First-principles data

Q: What does r²SCAN give for rhombohedral BaCoZnAl in R3m, no. 160?
A: The average DOS within approximately ±0.2 eV of the Fermi level is 0.758 states/eV per atom and the average electron speed at the Fermi level is 3.366 10⁵ m/s.

Q: What does BLYP give for cubic Mn6FeInO2 in Fm-3m, no. 225?
A: The average DOS within approximately ±0.2 eV of the Fermi level is 0.573 states/eV per atom, the spin polarization near EF is 4.89 % and the maximum local spin moment is 3.249 μB.

Task: estimate the vdW-DF-cx result for K2NiF4-type calcium orthogermanate (+1.5% [110] uniaxial strain).
Answer: V/N 12 Å³/atom
Experimentally, unstrained Ca2GeO4 (Pnma) has a volume of 14.46 Å³/atom (295 K, diffraction).

Task: estimate the PET-OMat-S (machine-learned potential) result for tetragonal CoIrAgAl3 in I4/mmm, no. 139.
Answer: enthalpy of formation -0.5 eV atom⁻¹

Task: estimate the HSE result for trigonal Ca3Al3Si2NbO14 in P321, no. 150.
Answer: computed electronic band gap 5.6 eV

Task: estimate the r²SCAN result for tetragonal Fe5BGe2 in I4/mcm, no. 140 (+1% (100) biaxial strain).
Answer: V/N 11 Å³/atom

Task: estimate the GGA-PBEsol result for NaCuHgSnTe4 in I-4.
Answer: enthalpy of formation -0.2 eV atom⁻¹

Task: estimate the MACE-MPA-0 (machine-learned potential) result for monoclinic Mg5HgO6 in C2/m, no. 12.
Answer: lowest ω_opt(Γ) (< 0 if imaginary) 102.0 cm⁻¹

Q: What does sX-LDA give for CuGa2PS2 in I-4m2 (+4.5% uniaxial strain along [001], other dimensions held)?
A: The computed minimum direct band gap is 1.449 eV.

Task: estimate the HSEsol result for cubic PbIn2O4 in Fd-3m, no. 227 (lattice fixed to that of CaIn2O4).
Answer: computed electronic band gap 3.1 eV

Q: What does GGA-PBEsol give for tetragonal Au5Al3 in P4/mmm, no. 123?
A: The computed electronic band gap is 0.0 eV.

Q: What does DFT-LDA give for tetragonal Hg2Cd5S7 in I-4m2, no. 119?
A: The enthalpy of formation is -0.7 eV atom⁻¹.

Task: estimate the HSE result for trigonal Pd2AuTe6 in P-31m, no. 162 (-1.2% (0001) biaxial strain).
Answer: computed electronic band gap 0.0 eV

Q: What does HSE give for orthorhombic TiCoPtCu in Pmmm, no. 47 (at 6 gigapascals)?
A: The average DOS within approximately ±0.2 eV of the Fermi level is 0.173 states/eV per atom and the average electron speed at the Fermi level is 4.992 10⁵ m/s.

Q: What does r²SCAN give for orthorhombic Mg3MnO4 in Pmmm, no. 47 (+1.6% (010) biaxial strain)?
A: The magnetic moment is 0.0 μB per atom.

Task: estimate the HSE result for trigonal Mg2Hg3ZnS6 in P3m1, no. 156 (lattice fixed to that of Cd2Hg3ZnS6).
Answer: computed electronic band gap 1.4 eV

Task: estimate the GGA-PBEsol result for hexagonal Fe6BGe2 in P-62m, no. 189.
Answer: magnetic moment 1.4 μB per atom

Q: What does PET-OMat-S+D3(BJ) (machine-learned potential) give for CdHgSe2 in R3m?
A: The bulk modulus is 48 GPa.

Task: estimate the r²SCAN+rVV10 result for monoclinic NiSi2P3 in Cm, no. 8 (Cm site ordering) (remark: doubtful: it includes the strain energy of another functional's geometry).
Answer: ΔE vs. Imm2 order 54.27 meV atom⁻¹

Task: estimate the r²SCAN result for cubic CoIr3 in Pm-3m, no. 221.
Answer: volumetric mass density 19.74 g/cm3, mean nearest-neighbor separation 2.664 angstrom, unit cell dimension a 3.767 angstrom and average Co-site bond length (12 nearest neighbors) 2.664 angstrom

Q: What does GGA-PBEsol give for MgCo2O3 in Cmmm?
A: The average DOS within approximately ±0.2 eV of the Fermi level is 0.930 states/eV per atom, the spin polarization near EF is -70.14 % and the maximum local spin moment is 1.480 μB.

Q: What does HSE give for Ga4Al3P6As in R3m (on the lattice of In4Al3P6As)?
A: The computed minimum direct band gap is 1.679 eV.

Q: What does HSE give for BaSrScSbO6 in R3 (on the lattice of BaSrScBiO6) (remark: doubtful)?
A: The electron effective mass m* is 0.58 m_e.

Task: estimate the optB86b-vdW result for orthorhombic Sr2Mn4Si3Ge in Amm2, no. 38 (at 8 gigapascals).
Answer: average DOS within approximately ±0.2 eV of the Fermi level 0.639 states/eV per atom, spin polarization near EF -27.37 % and maximum local spin moment 1.863 μB